First-principles data

Formula, Space group, Case, experimental value, Functional, Remark, Result
Cd6S4SeTe, P1, "substitutional Zn on the Cd site (next to 3 S and 1 Se), 1 out of 24", -, B3PW91, -, calculated widest gap near the Fermi level 1.545 eV; calculated gap between filled and empty levels 1.545 eV
MgCd3Te4, Pmm2, -, -, TPSS, -, calculated widest gap near the Fermi level 1.277 eV; calculated gap between filled and empty levels 1.277 eV
In8Te3Se4S, P3m1, -, -, HSE06+D3(BJ), -, calculated widest gap near the Fermi level 0.830 eV; calculated gap between filled and empty levels 0.830 eV
CdZn3O4, Pm, "neutral Cd vacancy (site 1 of 2), 32-atom cell", "CdZn3O4 (alloy, P63mc): band gap = 2.46 eV (film, near-band-edge luminescence)", hybrid DFT (HSE06), -, calculated widest gap near the Fermi level 1.216 eV; calculated gap between filled and empty levels 0.324 eV; net spin moment of the cell 2 μB; largest spin moment on one atom 0.615 μB
Al2Mg2CaN4, Cm, -, -, DFT (r2SCAN), -, calculated widest gap near the Fermi level 2.812 eV; calculated gap between filled and empty levels 2.812 eV
FeK2C4O4, Fddd, "substitutional Co on the Fe site, 1 out of 4", -, HISS, -, calculated widest gap near the Fermi level 2.623 eV; calculated gap between filled and empty levels 1.101 eV; net spin moment of the cell 1 μB; largest spin moment on one atom 0.376 μB
silver dichromate, C2/m, -, -, DFT (r2SCAN), -, calculated widest gap near the Fermi level 1.123 eV; calculated gap between filled and empty levels 1.123 eV
SnCuSbSe3, P21/m, -, -, DFT (r2SCAN), -, calculated widest gap near the Fermi level 0.525 eV; calculated gap between filled and empty levels 0.525 eV
TaKN2, I-42d, "neutral O interstitial, calculated in a cell of 32 atoms", "undoped TaKN2 (Pbca): band gap = 2.5 eV (powder, diffuse reflectance)", TM, -, calculated widest gap near the Fermi level 2.750 eV; calculated gap between filled and empty levels 2.750 eV
Pt2TiS3Se3, Cm, "neutral vacancy on the S sublattice (site 1 of 3), calculated in a cell of 27 atoms", -, HSE06+D3(BJ), -, calculated widest gap near the Fermi level 0.383 eV; calculated gap between filled and empty levels 0.000 eV
BGO (bismuth germanate), -, "substitutional Pd on the Ge site, 1 out of 6", "undoped Bi4Ge3O12 (eulytite, I-43d): band gap = 4.1 eV (298 K, approximate)", DFT (r2SCAN), -, calculated widest gap near the Fermi level 1.516 eV; calculated gap between filled and empty levels 0.474 eV
AlIn4P2As3, P1, -, -, hybrid DFT (HSE06), -, calculated widest gap near the Fermi level 1.114 eV; calculated gap between filled and empty levels 1.114 eV
Zr3HfO8, I-42m, "neutral Hf interstitial, calculated in a cell of 24 atoms", -, mBJ, -, calculated widest gap near the Fermi level 2.644 eV; calculated gap between filled and empty levels 0.562 eV
La2Zr2O7, Fd-3m, "As substituting for O (next to 4 La), 1 in 28", -, HSEsol, -, calculated widest gap near the Fermi level 2.417 eV; calculated gap between filled and empty levels 1.365 eV; net spin moment of the cell 1 μB; largest spin moment on one atom 0.470 μB
cesium sodium yttrium chloride, Fm-3m, "neutral vacancy on the Cl sublattice, calculated in a cell of 30 atoms", -, HISS, -, calculated widest gap near the Fermi level 5.082 eV; calculated gap between filled and empty levels 1.143 eV; net spin moment of the cell 1 μB; largest spin moment on one atom 0.122 μB
orthorhombic barium orthosilicate, Pnma, "substitutional vanadium on the Si site, 1 out of 4", -, hybrid DFT (HSE06), -, calculated widest gap near the Fermi level 2.725 eV; calculated gap between filled and empty levels 2.645 eV; net spin moment of the cell 1 μB; largest spin moment on one atom 0.746 μB
In4P3Sb, Amm2, "Te substituting for Sb, 1 in 4", -, DFT (r2SCAN), -, calculated widest gap near the Fermi level 0.302 eV; calculated gap between filled and empty levels 0.000 eV
copper zinc silicon sulfide, Pmn21, "substitutional In on the Zn site, 1 out of 4", "undoped Cu2ZnSiS4 (orthorhombic, wurtzite-derived, Pmn21): band gap = 3.04 eV", r2SCAN+D3(BJ), -, calculated widest gap near the Fermi level 0.604 eV; calculated gap between filled and empty levels 0.175 eV
magnesium sulfate, Pmn21, "substitutional Li on the Mg site, 1 out of 4", -, DD-r2SCANH, -, calculated widest gap near the Fermi level 7.820 eV; net spin moment of the cell 1 μB; largest spin moment on one atom 0.502 μB
AgBS2, R3c, "substitutional As on the S site (4-fold site), 1 out of 12", -, hybrid DFT (HSE06), -, calculated widest gap near the Fermi level 2.024 eV; calculated gap between filled and empty levels 0.000 eV
Al3Ga5P2As6, Pm, -, -, DFT (PBEsol), -, calculated widest gap near the Fermi level 1.004 eV; calculated gap between filled and empty levels 1.004 eV
chalcopyrite ZnSiP2, I-42d, -, "band gap = 2.15 eV (chalcopyrite, single crystal, 77 K, pseudodirect, lowest of three valence bands, polarized optical absorption)", SCAN+rVV10, -, calculated widest gap near the Fermi level 1.535 eV; calculated gap between filled and empty levels 1.535 eV
α-lithium oxide, -, "substitutional Bi on the Li site, 1 out of 32", undoped Li2O (Fm-3m): band gap = 8.0 eV, DFT-LDA, doubtful, calculated widest gap near the Fermi level 1.691 eV
Ti2Si3C5, Imm2, "substitutional N on the C site (next to 4 Si), 1 out of 25", -, DFT (PBEsol), -, calculated widest gap near the Fermi level 0.994 eV; calculated gap between filled and empty levels 0.000 eV
TlYSeTe, P-6m2, -, -, DFT-LDA, -, calculated widest gap near the Fermi level 0.844 eV; calculated gap between filled and empty levels 0.844 eV
HfGeSiN4, Cm, "neutral Ge-on-Si antisite (3-fold site), 28-atom cell", -, AM05, -, calculated widest gap near the Fermi level 1.413 eV; calculated gap between filled and empty levels 1.413 eV
SnMg4SiO8, P3m1, -, -, DFT (PBEsol), -, calculated widest gap near the Fermi level 2.952 eV; calculated gap between filled and empty levels 2.952 eV
Zn2OSe, I-42d, "S substituting for Se, 1 in 8", -, sX-LDA, -, calculated widest gap near the Fermi level 1.728 eV; calculated gap between filled and empty levels 1.728 eV
Al8In2As5Sb5, P1, "substitutional P on the As site (site 2 of 5), 1 out of 10", -, DFT (r2SCAN), -, calculated widest gap near the Fermi level 0.763 eV; calculated gap between filled and empty levels 0.763 eV
Ti2Hf3S4Se6, -, "neutral vacancy on the Ti sublattice (next to 4 S and 2 Se) in a sheet, calculated in a cell of 30 atoms", -, TASK, "doubtful: the cell, or its vacuum, may be too small for this result", calculated widest gap near the Fermi level 0.894 eV
PbNaCsF6, P312, "neutral vacancy on the F sublattice, calculated in a cell of 27 atoms", -, DD-r2SCANH, doubtful, calculated widest gap near the Fermi level 4.944 eV
HgI2, -, "Al substituting for Hg in a sheet, 1 in 8", -, hybrid DFT (HSE06), -, calculated widest gap near the Fermi level 2.214 eV; calculated gap between filled and empty levels 0.000 eV